DFT results

Q: What does PET-OMAD-S (machine-learned potential) give for rock-salt LaP?
A: The volume per atom is 27 Å³ per atom.
Experimentally, LaP (Fm-3m) has a volume of 27.18 Å³/atom (diffraction).

Q: What does CHGNet 0.3.0 (machine-learned potential) give for GeSi7 (space group R3m) ((0001) plane strained biaxially by -1%)?
A: The volume per atom is 21 Å³ per atom.

Q: What does SCAN give for Hf2ZrNbO8 (space group Pmm2) ((010) plane strained biaxially by +2.4%)?
A: The volume per atom is 11 Å³ per atom.

Q: What does PBE+D4 give for Au2Al (space group P63/mmc)?
A: The volume per atom is 16 Å³ per atom.

Q: What does PBE give for CuCrO2 (space group C2/m)?
A: The volume per atom is 11 Å³ per atom.
Experiment gives CuCrO2 (R-3m) a volume of 10.91 Å³/atom (diffraction).

Task: estimate the LAK result for Li2PbSi (space group P63/mmc) (at 1 GPa).
Answer: volume per atom 23 Å³ per atom

Q: What does PBEsol give for LaAl2N3 (space group P-3m1)?
A: The volume per atom is 11 Å³ per atom.

Q: What does AM05 give for RuSi (space group P63/mmc)?
A: The volume per atom is 14 Å³ per atom.

Task: estimate the revPBE result for BaAlSiH (space group P3m1) ((0001) plane strained biaxially by +1%).
Answer: volume per atom 22 Å³ per atom

Q: What does LDA give for FeCo2Ni (space group P4/mmm) (-1% [100] uniaxial strain)?
A: The volume per atom is 10 Å³ per atom.

Task: estimate the PET-MAD-S 1.6+D3(BJ) (machine-learned potential) result for In2Al2P3Sb (space group Amm2) (Imm2 configuration).
Answer: volume per atom 25 Å³ per atom

Task: estimate the vdW-DF-cx result for SnSi2O6 (space group C2) ((001) plane strained biaxially by -1.6%).
Answer: volume per atom 13 Å³ per atom

Q: What does PET-MAD-S 1.6 (machine-learned potential) give for Ba2OI2 (space group Cmmm) (+2% uniaxial strain along [010])?
A: The volume per atom is 35 Å³ per atom.

Task: estimate the LDA result for ZrWO5 (space group I4mm) (pressure: 5 GPa).
Answer: volume per atom 19 Å³ per atom

Q: What does SevenNet-l3i5 (machine-learned potential) give for HfSnO4 (space group Pnc2)?
A: The volume per atom is 12 Å³ per atom.

Q: What does PBEsol give for Ba2H3NO6 (space group P-62m) ((0001) plane strained biaxially by +1.2%)?
A: The volume per atom is 13 Å³ per atom.
Measurements on unstrained Ba2H3NO6 (P-62m) find a volume of 13.09 Å³/atom (150 K, diffraction).